Computed values

- ordered Mo0.5W0.5V4 in P4/m, superlattice with a 1 + 1 repeat: DFT (r2SCAN) density 8.275 g/cm³, mean distance to the nearest neighbour 2.600 Å, lattice constant a 6.756 Å, lattice constant c 3.021 Å, mean distance from W to its 8 nearest neighbours 2.618 Å, mean distance from Mo to its 8 nearest neighbours 2.609 Å
- Ca2GaPd2 in Fdd2: DFT (r2SCAN) density 5.566 g/cm³, mean distance to the nearest neighbour 2.717 Å, lattice constant a 9.964 Å, lattice constant b 15.39 Å, lattice constant c 5.646 Å, mean distance from Ca to its 15 nearest neighbours 3.366 Å
- ordered RuSi0.5Ge0.5 in R-3m, superlattice with a 2 + 2 repeat: DFT (r2SCAN) density 9.649 g/cm³, mean distance to the nearest neighbour 2.520 Å, lattice constant a 4.183 Å, lattice constant c 20.63 Å, mean distance from Si to its 8 nearest neighbours 2.551 Å, mean distance from Ge to its 8 nearest neighbours 2.585 Å
- Ga4AsPSb2 in C2/m, 1 + 1 superlattice: DFT (PBEsol) density 6.435 g/cm³, mean distance to the nearest neighbour 2.653 Å, lattice constant a 6.462 Å, lattice constant b 3.737 Å, lattice constant c 13.59 Å, β of the conventional cell 98.92 °
- Cu2GaInO4 in R-3m, superlattice with a 2 + 2 repeat: hybrid DFT (HSE06) density 6.315 g/cm³, mean distance to the nearest neighbour 1.908 Å, lattice constant a 3.143 Å, lattice constant c 69.25 Å, mean distance from In to its 6 nearest neighbours 2.139 Å, mean distance from Ga to its 6 nearest neighbours 2.047 Å
- BaMgNSrZn in Pmmm, superlattice with a 1 + 1 repeat: DFT (r2SCAN) density 4.226 g/cm³, mean distance to the nearest neighbour 2.625 Å, lattice constant a 4.130 Å, lattice constant b 5.408 Å, lattice constant c 5.783 Å, mean distance from Ba to its 2 nearest neighbours 2.892 Å
- As2Ge4K4PSb in Cm: DFT (r2SCAN) density 3.711 g/cm³, mean distance to the nearest neighbour 2.796 Å, lattice constant a 25.98 Å, lattice constant b 3.931 Å, lattice constant c 6.806 Å, β of the conventional cell 105.1 °
- NdPt2SiGe in I4mm, 1 + 1 superlattice: DFT (PBEsol) density 11.82 g/cm³, mean distance to the nearest neighbour 2.575 Å, lattice constant a 4.175 Å, lattice constant c 10.23 Å, mean distance from Si to its 5 nearest neighbours 2.426 Å, mean distance from Ge to its 5 nearest neighbours 2.521 Å
- SrLaAu4Sn4 in P4/nmm, 2 + 2 superlattice: DFT (r2SCAN) density 9.939 g/cm³, mean distance to the nearest neighbour 2.876 Å, lattice constant a 4.702 Å, lattice constant c 22.51 Å, mean distance from Sr to its 16 nearest neighbours 3.642 Å, mean distance from La to its 16 nearest neighbours 3.608 Å
- vanadium monocarbide (VC) in P63/mmc: DFT (PBEsol) density 5.759 g/cm³, mean distance to the nearest neighbour 2.085 Å, lattice constant a 2.839 Å, lattice constant c 10.40 Å, mean distance from V to its 6 nearest neighbours 2.092 Å [lab value: VC (Fm-3m): density = 5.77 g/cm³ (specific gravity)]
- ordered Pd3Se0.5S0.5 in Amm2, superlattice with a 1 + 1 repeat: DFT (r2SCAN) density 9.561 g/cm³, mean distance to the nearest neighbour 2.359 Å, lattice constant a 6.343 Å, lattice constant b 7.542 Å, lattice constant c 5.443 Å, mean distance from S to its 6 nearest neighbours 2.371 Å
- GdScCu4 in Pmma, 1 + 1 superlattice: DFT (PBEsol) density 7.802 g/cm³, mean distance to the nearest neighbour 2.538 Å, lattice constant a 6.506 Å, lattice constant b 4.201 Å, lattice constant c 7.109 Å, mean distance from Gd to its 16 nearest neighbours 3.098 Å
- AlBGa2P3Sb in P3m1, superlattice with a 1 + 1 repeat: DFT (r2SCAN) density 4.060 g/cm³, mean distance to the nearest neighbour 2.315 Å, lattice constant a 3.807 Å, lattice constant c 12.77 Å, mean distance from Al to its 4 nearest neighbours 2.351 Å, mean distance from B to its 4 nearest neighbours 2.274 Å
- ordered Ta0.5Nb0.5Pd3 in Pmm2, superlattice with a 1 + 1 repeat: DFT (r2SCAN) density 12.37 g/cm³, mean distance to the nearest neighbour 2.748 Å, lattice constant a 4.572 Å, lattice constant b 5.502 Å, lattice constant c 4.868 Å, mean distance from Nb to its 12 nearest neighbours 2.786 Å
- indium vanadate (InVO4) in I41/a: DFT (r2SCAN) density 5.780 g/cm³, mean distance to the nearest neighbour 1.816 Å, lattice constant a 4.910 Å, lattice constant c 10.95 Å, mean distance from In to its 8 nearest neighbours 2.285 Å [lab value: InVO4 (phase not stated): density = 4.61 g/cm³ (crystalline phase)]
- MgZnC in R-3m, 4 + 4 superlattice: DFT (PBEsol) density 4.607 g/cm³, mean distance to the nearest neighbour 2.236 Å, lattice constant a 3.728 Å, lattice constant c 36.55 Å, mean distance from Mg to its 4 nearest neighbours 2.300 Å, mean distance from Zn to its 4 nearest neighbours 2.267 Å
- La2Ir3NiAs2P2 in P-4m2, 1 + 1 superlattice: DFT (r2SCAN) density 10.59 g/cm³, mean distance to the nearest neighbour 2.569 Å, lattice constant a 4.284 Å, lattice constant c 9.613 Å, mean distance from P to its 4 nearest neighbours 2.432 Å, mean distance from As to its 4 nearest neighbours 2.476 Å
- AgSTl in P4/nmm: hybrid DFT (HSE06) density 7.725 g/cm³, mean distance to the nearest neighbour 2.849 Å, lattice constant a 4.208 Å, lattice constant c 8.360 Å, mean distance from S to its 4 nearest neighbours 2.685 Å
- Cr6CuPt in P-4m2, 2 + 2 superlattice: DFT (PBEsol) density 10.04 g/cm³, mean distance to the nearest neighbour 2.270 Å, lattice constant a 4.548 Å, lattice constant c 9.124 Å, mean distance from Pt to its 12 nearest neighbours 2.576 Å, mean distance from Cu to its 12 nearest neighbours 2.515 Å
- Mn2Ni2Pt in P4/n, superlattice with a 2 + 2 repeat: DFT (r2SCAN) density 12.25 g/cm³, mean distance to the nearest neighbour 2.428 Å, lattice constant a 5.652 Å, lattice constant c 7.171 Å, mean distance from Ni to its 12 nearest neighbours 2.543 Å, mean distance from Mn to its 12 nearest neighbours 2.510 Å
- AlB4Mg in P6/mmm, superlattice with a 2 + 2 repeat: DFT (r2SCAN) density 2.931 g/cm³, mean distance to the nearest neighbour 1.961 Å, lattice constant a 3.029 Å, lattice constant c 13.48 Å, mean distance from Al to its 12 nearest neighbours 2.370 Å, mean distance from Mg to its 12 nearest neighbours 2.489 Å
- TlRbLi2TeSe in Pm, 4 + 4 superlattice: DFT (PBEsol) density 5.186 g/cm³, mean distance to the nearest neighbour 2.869 Å, lattice constant a 7.655 Å, lattice constant b 4.614 Å, lattice constant c 18.50 Å, β of the conventional cell 90.42 °
- CoInPd2Sb in P-6m2: DFT (PBEsol) density 9.925 g/cm³, mean distance to the nearest neighbour 2.607 Å, lattice constant a 4.245 Å, lattice constant c 5.450 Å, mean distance from Pd to its 11 nearest neighbours 2.788 Å
- AuB2 in P6/mmm: DFT (r2SCAN) density 10.98 g/cm³, mean distance to the nearest neighbour 2.067 Å, lattice constant a 2.995 Å, lattice constant c 4.253 Å, mean distance from Au to its 12 nearest neighbours 2.741 Å [lab value: a = 3.14, c = 3.52 Å (diffraction)]